Calculations on Al₄Mn₂Sc (space group I4/mmm) with MACE-MPA-0 (machine-learned potential) yield a G_H of 67.42 GPa, a Young's modulus E in the Hill approximation of 162.1 GPa, a single-crystal elastic constant C11 of 177.5 GPa, a single-crystal elastic constant C12 of 86.68 GPa, a single-crystal elastic constant C13 of 22.27 GPa and a single-crystal elastic constant C33 of 202.5 GPa.

With DFT (PBEsol), we obtain for Ir₂FeHf₃ (space group P4/mmm) (+1.2% (001) biaxial strain) (remark: doubtful) a total magnetic moment per atom of 0.10 μ_B/atom.

Calculations on ordered Hf₂Zr₀.₅Ti₀.₅N₂O₃ (space group Cm) (at a pressure of 6 GPa) with PET-MAD-S 1.6 (machine-learned potential) yield a volume of 13.2 A^3/atom.

Calculations on GaNiSe₂ (space group P4̄m2) with PET-OMat-S (machine-learned potential) yield a heat of formation of -0.37 eV per atom.

With PET-OMat-S (machine-learned potential), we obtain for AlTlRb₂Cl₆ (space group P4/mmm) a single-crystal elastic constant C11 of 34.73 GPa, a single-crystal elastic constant C12 of 8.10 GPa, a single-crystal elastic constant C13 of 4.48 GPa, a single-crystal elastic constant C33 of 32.91 GPa and a single-crystal elastic constant C44 of -2.25 GPa.

With DFT-LDA, we obtain for Ni₂UGe₂ (space group I4/mmm) ((100) in-plane biaxial strain of +3%, no out-of-plane cell relaxation) a total magnetic moment per atom of 0.00 μ_B/atom.

With TM, we obtain for GaNiPtLi (space group F4̄3m) a volume of 12.2 A^3/atom.

Calculations on LiCu₂Au (space group I4̄m2) (+0.8% (110) biaxial strain) with HSE06 hybrid DFT yield a calculated E_g of 0.00 eV.

With rVV10, we obtain for Ni₄Rh (space group I4/mmm) (-1% (001) biaxial strain) (remark: doubtful: the k-mesh, or the interpolation on it, may be too coarse) a magneto-crystalline anisotropy energy per atom (positive values indicate an easy axis) of 0.032 meV atom⁻¹ and a K_MCA (> 0 for an easy axis) of 0.438 MJ/m³.

Calculations on NiRh₃ (space group R3̄m) with MACE-MPA-0 (machine-learned potential) yield a heat of formation of 0.04 eV per atom.

With rVV10, we obtain for C₄H₁₀Br₂CuN₁₀ (space group P1̄) a volume of 10.8 A^3/atom. In experiments on it, the volume is 11.06 Å³/atom (295 K, diffraction).

Calculations on NS₃F (space group Pc) with rev-vdW-DF2 yield an electron effective mass m* of 1.09 m_e.

With r²SCAN+rVV10, we obtain for C₃H₉ClSi (space group P2₁/m) an electron effective mass m* of 0.53 m_e.

Calculations on GaPd₆Mg (space group P4/mmm) with HSE06 hybrid DFT yield a calculated E_g of 0.00 eV.

Calculations on C2N2O3 (space group Pnma) with GW (G0W0@r²SCAN) yield a calculated minimum direct energy gap of 6.430 eV.

With PET-OMat-S (machine-learned potential), we obtain for Fe5CoNi6 (space group Cmmm) a G_H of 85.72 GPa, a Young's modulus E in the Hill approximation of 221.3 GPa, a ν_VRH of 0.291, an aggregate compressional wave velocity V_P of 5.824 km/s, a transverse wave speed c_T in a polycrystalline solid of 3.162 km/s and a Debye temperature derived from elastic moduli of 470.3 K.

With PET-OMAD-S (machine-learned potential), we obtain for Sc₈AsP₃S₄ (space group R3̄m) (remark: without LO-TO splitting) a top zone-centre optical mode of 360 cm⁻¹.

Calculations on Fe₂ThSi₂ (space group I4/mmm) (uniaxial strain ∥ [100]: -3.6%, transverse dimensions constant) with r2SCAN meta-GGA yield a calculated E_g of 0.00 eV.

With DFT (PBEsol), we obtain for Ga₂Zn₄La (space group Cmmm) a wavenumber of the lowest-lying optical phonon at the Brillouin zone centre (negative if imaginary) of 40.92 cm⁻¹.

Calculations on AlFeRu₂ (space group Fm3̄m) with DFT-LDA (remark: not the ground state) yield a calculated E_g of 0.00 eV.

Calculations on IrAu7 (space group Fm-3m) with r2SCAN meta-GGA yield a heat of formation of 0.17 eV per atom.

Calculations on NbMoSi (space group Pnma) (at 10 GPa) with DFT (PBEsol) yield a density of states within about 0.4 eV of the Fermi energy of 0.645 states/eV per atom.

Calculations on Ga₄Zn₅Au (space group R3̄m) with DFT (PBEsol) yield a density of states within about 0.2 eV of the Fermi energy of 0.295 states/eV per atom.

With GAM, we obtain for Na₂H₄InO₄I (space group P4/nmm) an electron effective mass m* of 0.39 m_e.

With DFT (PBEsol), we obtain for La₄AsS₇ (space group P4̄m2) a wavenumber of the lowest-lying optical phonon at the Brillouin zone centre (negative if imaginary) of 50.24 cm⁻¹.

With AM05, we obtain for Nb₃ZrSi₂ (space group Fmm2) a density of states within about 0.2 eV of the Fermi energy of 0.669 states/eV per atom.

Calculations on ZrRuCoAl (space group F-43m) (on the lattice of ZrRuCoGa) with DFT (PBEsol) yield a bulk modulus of 197 GPa.

Calculations on MnZr₂ (space group I4/mmm) with MACE-MPA-0 (machine-learned potential) (remark: without LO-TO splitting) yield a top zone-centre optical mode of 169 cm⁻¹.

With DFT (PBEsol), we obtain for ordered Na₀.₂₅Li₀.₇₅O (space group P1̄) (ordered P1̄ structure with 44% unlike-atom pairs) (remark: doubtful: the cells may differ in a second way, such as a distortion that only some of them made, so their differences needn't come from the stated change) a volume of 10.1 A^3/atom.

Calculations on ordered CsAl₀.₅Ga₀.₅C₂O₆ (space group P1̄) (uniaxial strain ∥ [100]: +2%, transverse dimensions constant) with r2SCAN meta-GGA yield an average nearest-neighbor distance ⟨d_NN⟩ of 1.528 Å, a d_min(Cs–first shell) of 3.024 Å and a maximum first-shell bond length around cesium of 3.118 Å.

Calculations on Ag₃GeF₇ (space group R3m) (-3% [112̄0] uniaxial strain) with DFT (PBEsol) (remark: doubtful) yield a harmonic mean of the directional hole effective masses of 4.174 m_e.

With optB88-vdW, we obtain for HfNb3In2 (space group P1) a density of states within about 0.4 eV of the Fermi energy of 0.794 states/eV per atom.